| compound | symmetry | system | theory | remark | volume [Å³ per atom] | experimental value |
|---|---|---|---|---|---|---|
| CrO | P42/mmc | -1.6% biaxial strain in the (001) plane | SCAN | - | 11.3 | - |
| ordered GeS₀.₅Se₀.₅ | R3̄m, rhombohedral | - | PBE | - | 21.4 | - |
| ordered Sn₀.₅Si₂Ge₁.₅C | Cm, monoclinic | +2% biaxial strain parallel to (001) | GFN1-xTB (tight binding) | - | 18.6 | - |
| ordered Ge₀.₅Sn₀.₅O₂ | P3̄m1, trigonal | pressure: 2 GPa | SevenNet-0 (machine-learned potential) | - | 24.6 | - |
| BaSe3 | P-421m | +0.75% biaxial strain in the (001) plane | r2SCAN | - | 29.2 | unstrained BaSe3 (P-421m): volume = 28.15 Å³/atom (diffraction) |
| MoMn2BiO8 | C2/m | - | PBE+U | - | 12.9 | - |
| Na₂SnMoO₆ | R3̄, rhombohedral | - | PET-OMAD-S (machine-learned potential) | - | 11.7 | - |
| Hf₂TaNiSi₄ | Pm, monoclinic | - | MACE-MPA-0 (machine-learned potential) | - | 15.4 | - |
| tungsten triselenide | P4/nmm, tetragonal | - | PET-OMAD-S (machine-learned potential) | doubtful: it relaxed to a cell whose proportions differ from the given one's by over 8% | 32.4 | - |
| HfSSe | P3m1, trigonal | - | optB88-vdW | - | 24.0 | - |
| W2CoAl5 | P4/mmm | +1.5% uniaxial strain along [100] | EAM (force field) | - | 16.1 | - |
| Sb2Te3 | R-3m | -1.5% biaxial strain in the (0001) plane | CHGNet 0.3.0+D3(BJ) (machine-learned potential) | - | 31.4 | unstrained Sb2Te3 (R-3m): volume = 31.24 Å³/atom (diffraction) |
| ordered SrZrS₀.₅Se₂.₅ | Amm2, orthorhombic | - | SevenNet-l3i5 (machine-learned potential) | - | 27.7 | - |
| HfV2TiSi8 | Cm | +0.5% biaxial strain in the (001) plane | PBEsol | - | 13.9 | - |
| Eu₅Bi₂P₂ | Cmce, orthorhombic | - | PBE+U | - | 32.0 | - |
| C14 TiMn₂ | - | -1% biaxial strain parallel to (0001) | PBE | - | 12.5 | unstrained TiMn2 (P63/mmc): volume = 13.38 Å³/atom (diffraction) |
| ordered Ge₀.₃₇₅Si₀.₆₂₅ | Cm, monoclinic | - | LDA | - | 20.8 | - |
| Sn₃S₂Se | Immm, orthorhombic | - | PET-OMat-S (machine-learned potential) | - | 25.9 | - |
| antifluorite Li2Se | Fm-3m | - | PBE+D4 | - | 17.5 | volume = 18.05 Å³/atom (diffraction) |
| AuAgCd2Pb2 | F222 | - | SevenNet-l3i5 (machine-learned potential) | doubtful: it relaxed to a cell whose proportions differ from the given one's by over 8% | 25.0 | - |
| chromium nitride | I4/mmm, tetragonal | -2.4% [110] uniaxial strain | PBE | - | 8.7 | unstrained CrN (Fm-3m): volume = 8.92 Å³/atom (diffraction) |
| Cs₂ZnSeSO₆ | R3̄m, rhombohedral | ordered R3̄m structure with 100% unlike-atom pairs | PBE+D3(BJ) | - | 17.7 | - |
| Sr₂NbSnO₆ | P4/mmm, tetragonal | pressure: 12 GPa | PBEsol | - | 12.5 | - |
| ordered PtNiGe₀.₂₅Si₁.₇₅ | Pm, monoclinic | -3.6% biaxial strain parallel to (001) | SevenNet-0 (machine-learned potential) | - | 13.6 | - |
| AgAl | Pm | +1.5% biaxial strain in the (001) plane | PBEsol | - | 16.5 | unstrained AgAl (R-3m): volume = 17.18 Å³/atom (diffraction) |
| HfZr3Se8 | P-3m1 | +1.5% biaxial strain in the (0001) plane | GFN1-xTB (tight binding) | doubtful: it relaxed to a cell whose proportions differ from the given one's by over 8% | 25.2 | - |
| Sr₂RuNbO₆ | P4/mmm, tetragonal | +1% [001] uniaxial strain | SevenNet-0 (machine-learned potential) | - | 13.2 | - |
| ordered In₀.₂₅Ga₀.₂₅Sc₀.₅N | P3m1, trigonal | - | PBE | - | 14.2 | - |
| LiGaSe2 | Ima2 | - | SevenNet-l3i5 (machine-learned potential) | - | 24.0 | LiGaSe2 (Pna21): volume = 22.98 Å³/atom (diffraction) |
| Pb₂RuSnO₆ | P4/mmm, tetragonal | - | MACE-MPA-0 (machine-learned potential) | - | 13.4 | - |
| ordered In₀.₈Al₀.₂As | R3m, rhombohedral | - | PBE | - | 28.3 | - |
| ordered AlP₀.₅As₀.₅ | R3m, rhombohedral | -0.75% biaxial strain parallel to (0001) | MACE-MPA-0 (machine-learned potential) | - | 21.7 | - |